HSE06, on the structure from r2SCAN+rVV10, of the electrons alone, at long wavelengths run on Be2AlF7 [R-3] finished: HSE06 refractive index = 1.312, HSE06 birefringence = 0.006
r2SCAN run on defect chalcopyrite HgIn2Se4 finished: net magnetic moment μ = 0.0 μB per atom
PBEsol run on Sr3Ca3P2N2 [No. 155] finished: ρ = 3.48 g/cm^3
r2SCAN run on Re2RuB [No. 12] finished: mean atomic volume = 12 Å³/atom
r2SCAN run on Sr2Nb2O7 [Ima2] (remark: without LO-TO splitting) finished: top zone-centre optical mode = 867 cm^-1 [experimental value: Sr2Nb2O7 (Cmc21): highest zone-centre phonon = 864.9 cm⁻¹ (300 K, Raman scattering)]
r2SCAN run on RhSi [No. 189] finished: heat of formation = -0.6 eV/atom [experimental value: RhSi (P213): formation enthalpy = -122.17 kJ/mol]
HSE06 with spin-orbit coupling run on CaAgBi [No. 58] finished: HSE06 band gap including spin–orbit coupling = 0.00 eV, HSE06 topological band gap = 0.00 eV
r2SCAN run on full-Heusler Fe2TiGe [No. 225] finished: highest Γ-point phonon frequency without LO–TO splitting = 306 cm^-1, lowest optical phonon frequency = 247 cm^-1, phonon ω_rms = 244 cm^-1